First-principles data

According to HSE06, the (011) surface plane of orthorhombic LiB6C [#38] (top layer 2 C, then Li, from the bulk band edges) has an IP of 5.7 eV. According to r2SCAN+rVV10, the (010) surface plane of orthorhombic C4H7InO5 [#63] (top layer 2 H (out of C2H2), then 2 C (out of C2H2), 4 H, H, 2 C, 4 O, O, 2 H (out of C2H2), 2 In, 2 C (out of C2H2) and 4 H, from the bulk band edges) has an IP of 6.0 eV. Measurements on SnCsCl3 (Pm-3m) find an ionisation energy of 6.44 eV (film, UPS aligned with DFT DOS). At the r2SCAN+rVV10 level, the (011) surface plane of monoclinic SnCsCl3 [#14] (top layer Cl, then Sn, Cl and Sn, from the bulk band edges) shows an IP of 6.2 eV. At the HSE06 level, the (110) surface plane of tetragonal ZnCdTe2 [#122] (top layer Te, then CdZn, from the bulk band edges) shows an IP of 5.7 eV. According to HSE06, the (11-1) surface of Be2Sn2As3P [C2] (ending in As over BeSn, from the bulk band edges) has an IP of 5.2 eV. At the r2SCAN level, the (100) surface of Ca3Ga2P4 [C2/c] (ending in Ga over P, from the bulk band edges) shows an IP of 4.3 eV. At the HSE06 level, the (011) surface plane of triclinic CaB2O(OH)6·2H2O [#2] (top layer H, then H, from the bulk band edges) shows an IP of 7.3 eV. At the HSE06 level, the (0001) surface of CaBi2O6 [P-31m] (ending in half a plane of Ca over 3 O, from the bulk band edges) shows an IP of 7.3 eV. At the r2SCAN level, the (001) surface plane of scottyite (Cu2BaSi2O7) (top layer 2 O, then BaO2 (out of BaSi2O2), O, 2 Si (out of BaSi2O2) and 2 Cu, from the bulk band edges) shows an IP of 6.8 eV. According to r2SCAN, the (110) surface plane of monoclinic Pb2O5S [#12] (top layer Pb, then O, from the bulk band edges) has an IP of 5.7 eV. According to r2SCAN, the (010) surface plane of monoclinic Au2PdF8 [#14] (top layer F, then Au, from the bulk band edges) has an IP of 8.9 eV. According to r2SCAN, the (110) surface of ZnS2 [Pa-3] (ending in S over Zn (out of Zn2S2) and S, from the bulk band edges) has an IP of 5.6 eV. At the r2SCAN level, the (001) surface plane of orthorhombic LiNa3P2O7 [#20] (top layer half a plane of Na, then O, from the bulk band edges) shows an IP of 6.3 eV. According to HSE06, the (001) surface plane of triclinic Ge4Se3S [#2] (top layer Ge, then Ge and 2 Se, from the bulk band edges) has an IP of 5.0 eV. At the r2SCAN level, the (10-11) surface of CuHPO4 [R-3] (ending in CuHO2 over O and O, from the bulk band edges) shows an IP of 7.6 eV. According to r2SCAN, the (001) surface of MgCdGe2P4 [I-4] (ending in half a plane of P over MgGe, from the bulk band edges) has an IP of 5.6 eV.